DFT results

Q: What does MACE-MPA-0 (machine-learned potential) give for Cr1 La2 O6 V1 [R-3, No. 148] (remark: not the ground state)?
A: The atomic volume is 12.4 Å³ per atom.

Q: What does PBEsol give for O6 Pb1 Sn2 Sr1 [P4/mmm, No. 123]?
A: The atomic volume is 13.5 Å³ per atom.

Task: estimate the LAK result for Mg1 S2 Sr1 [R-3m, No. 166] (ε_[11-20] = -1%, uniaxial).
Answer: atomic volume 22.5 Å³ per atom

Task: estimate the PBEsol result for K1 La1 Se6 Zr2 [P4/mmm, No. 123] (external pressure of 6 GPa).
Answer: atomic volume 25.5 Å³ per atom

Task: estimate the PBE result for Ag4 O4 Pb1 Sr1 [C2, No. 5] (under biaxial strain of -1.5% in the (010) plane).
Answer: atomic volume 19.0 Å³ per atom

In experiments on WN (P-6m2), the volume is 10.23 Å³/atom (diffraction).
Q: What does PET-MAD-S 1.6 (machine-learned potential) give for hexagonal WN [P-6m2, No. 187]?
A: The atomic volume is 10.1 Å³ per atom.

Task: estimate the MACE-MPA-0+D3(BJ) (machine-learned potential) result for Bi1 Na1 O6 Ti2 [P4mm, No. 99] (remark: doubtful: it relaxed to a cell whose proportions differ from the given one's by over 8%).
Answer: atomic volume 12.4 Å³ per atom

Task: estimate the PBEsol result for I6 Li1 Sb1 Tl2 [Fm-3m, No. 225].
Answer: atomic volume 38.5 Å³ per atom

In experiments on unstrained SiO2 (P3221), the volume is 12.54 Å³/atom (diffraction).
Q: What does BKS (force field) give for SiO2 [Fddd] (-0.5% uniaxial strain along [100])?
A: The atomic volume is 13.7 Å³ per atom.

Task: estimate the PET-OMat-S (machine-learned potential) result for Ni3Cu3Sn2 [R-3m] (at 20 GPa).
Answer: atomic volume 12.2 Å³ per atom

In experiments on O5 Ta1 V1 (Pnma), the volume is 16.19 Å³/atom (diffraction).
Q: What does PBE give for O5 Ta1 V1 [I4mm, No. 107]?
A: The atomic volume is 17.4 Å³ per atom.

Q: What does GFN1-xTB (tight binding) give for Ge2 Si1 Sn1 [P3m1, No. 156] (under biaxial strain of -2% in the (0001) plane)?
A: The atomic volume is 24.9 Å³ per atom.